Simulation summary

Zn2C2Co3Ni3 (R-3m), 1 + 1 superlattice | DFT (PBE) | volume: 10.5 Å^3/atom
GaInPAs (P3m1, trigonal) | GFN1-xTB (tight binding) | volume: 24.6 Å^3/atom
VLi2SeS (Cmm2, orthorhombic), superlattice with 2/2 periodicity | SevenNet-l3i5 (machine-learned potential) | volume: 19.2 Å^3/atom
Al2AsSb (R3m, rhombohedral) | DFT-LDA | volume: 25.6 Å^3/atom
LiMg (P-3m1), 2 + 2 superlattice | PET-OMAD-S (machine-learned potential) | volume: 21.3 Å^3/atom
AlGaAs2 (P3m1, trigonal) | DFT (PBEsol) | volume: 22.8 Å^3/atom
Lu2ScLaO6 (P3m1, trigonal), superlattice with 2/2 periodicity | MACE-MPA-0 (machine-learned potential) | volume: 13.2 Å^3/atom
Ir2RuW (Pmm2, orthorhombic) | PET-MAD-S 1.6 (machine-learned potential) | volume: 14.4 Å^3/atom
NbTaNa2O6 (R3, rhombohedral) | SevenNet-l3i5 (machine-learned potential) | volume: 12.4 Å^3/atom
In6N2P2SbAs (P3m1, trigonal), superlattice with 2/2 periodicity | DFT (PBE) | volume: 24.6 Å^3/atom
Sn5PbCa2 (Pmmm, orthorhombic) | PET-OMat-S (machine-learned potential) | volume: 27.8 Å^3/atom
ZrHfPb2O6 (P4mm, tetragonal), superlattice with 1/1 periodicity | SevenNet-l3i5 (machine-learned potential) | volume: 14.9 Å^3/atom
antifluorite Mg2Ge (Fm-3m) | PET-MAD-S 1.6 (machine-learned potential) | volume: 21.5 Å^3/atom
Hg2SSe (P-4m2) | Stillinger-Weber (force field) | volume: 26.6 Å^3/atom
half-Heusler CuMgSb | SCAN | volume: 19.4 Å^3/atom [experiment: volume = 19.55 Å³/atom (diffraction)]
LaYRh2As2 (Imm2), 1 + 1 superlattice | DFT (PBEsol) | volume: 20.4 Å^3/atom